Simulation summary

| formula | symmetry | theory | V/N [Å3/atom] | measured |
|---|---|---|---|---|
| ZnMn2As2 | P-3m1 | HSE06 | 20 | volume = 19.13 Å³/atom (diffraction) |